| crystal | symmetry | case | functional | volume [Å³/atom] | measured |
|---|---|---|---|---|---|
| Pd₅CdAs (palladium cadmium arsenide) | P4/mmm | -0.75% uniaxial strain along [001] | PBE | 16.6 | - |
| AlInN₂ (aluminum indium nitride) | R3̄m | - | PBEsol | 10.4 | - |
| LiBaGaF₆ (lithium barium gallium fluoride) | P3̄1c | - | SevenNet-0+D3(BJ) (machine-learned potential) | 14.9 | - |
| Cr2NbMoN4 | P3m1 | +1% biaxial strain in the (0001) plane | PBEsol | 9.2 | - |
| YLuV₂O₈ (yttrium lutetium vanadium oxide) | I4̄m2 | +2% biaxial strain in the (001) plane | PBE | 13.5 | - |
| SnTiO₃ (tin titanium oxide) | Amm2 | - | r2SCAN | 12.7 | - |
| Zn₂SSe | P4̄m2 | +0.75% biaxial strain in the (001) plane | Stillinger-Weber (force field) | 21.6 | - |
| Cs₃RbF₄ (cesium rubidium fluoride) | Cmmm | +0.75% uniaxial strain along [100] | PET-MAD-S 1.6 (machine-learned potential) | 26.1 | - |
| Pb₂In₂O₅ (lead indium oxide) | Ima2 | - | PBE+D3 | 16.9 | - |
| Ru | Fm-3m | - | LDA | 13.1 | Ru (P63/mmc): volume 13.57 Å³/atom (diffraction) |
| tungsten triselenide | P4/ncc | -1% biaxial strain in the (001) plane | optB88-vdW | 29.5 | - |
| Ag-Ni-Sn compound Ag₂NiSn | Pmmn | at 5 GPa | SevenNet-0 (machine-learned potential) | 16.4 | - |
| InAl₅AsSb₅ | Cm | - | r2SCAN | 29.2 | - |
| LiAgClBr | P3m1 | +1% biaxial strain in the (10-10) plane | PET-OMAD-S (machine-learned potential) | 24.8 | - |
| cubic BaTiO3 | Pm-3m | - | AM05 | 12.6 | volume 12.86 Å³/atom (diffraction) |
| Ge₈Si₇C | Cm | -0.8% uniaxial strain along [001] | PET-OMat-S (machine-learned potential) | 20.3 | - |
| TaVN₂ (tantalum vanadium nitride) | P6̄ | - | PET-OMat-S (machine-learned potential) | 10.5 | - |
| Pt₂PAsSe₆ | Cm | - | rev-vdW-DF2 | 22.7 | - |
| PbSn₃O₈ (lead tin oxide) | Cmmm | - | revPBE | 13.8 | - |
| W₂S₃Se | Cm | - | GFN1-xTB (tight binding) | 17.3 | - |
| Ti₂NbAlC₂ (titanium niobium aluminum carbide) | P3m1 | at 9 GPa | r2SCAN | 12.4 | - |
| Pb₂Cd₂SnTe₅ (lead cadmium tin telluride) | R3m | -0.75% biaxial strain in the (0001) plane | r2SCAN | 31.3 | - |
| InGa3Se3S | P3m1 | - | rev-vdW-DF2 | 25.2 | - |
| PbCdS₂ (lead cadmium sulfide) | P3m1 | - | PET-OMat-S (machine-learned potential) | 30.8 | - |
| CdSnSb₂ (cadmium tin antimonide) | P3m1 | +1% uniaxial strain along [0001] | PBE+rVV10L | 35.8 | - |
| Mn-Fe-Sn compound Mn₃Fe₃Sn₂ | P6̄m2 | - | LDA | 12.8 | - |
| 4H-Cu | P63/mmc | - | GFN1-xTB (tight binding) | 14.0 | Cu (Fm-3m): volume 11.81 Å³/atom (diffraction) |
| Hf2ZrS6 | C2/m | +1% biaxial strain in the (001) plane | PET-OMAD-S+D3(BJ) (machine-learned potential) | 20.6 | - |
| La₂ScAlO₆ (lanthanum scandium aluminum oxide) | R3̄ | - | LDA | 11.6 | - |
| Ga2SeS | P-6m2 | +2% uniaxial strain along [1-100] | PBE+D3(BJ) | 23.4 | - |
| bismuth trioxide | Fd3̄m | - | r²SCAN+D3(BJ) | 17.5 | Bi2O3 (P-421c): volume 16.88 Å³/atom (diffraction) |
| high-temperature hexagonal cesium trichlorocuprate(II) | P6₃/mmc | - | PBE | 28.2 | CsCuCl3 (P6122): volume 26.94 Å³/atom (diffraction) |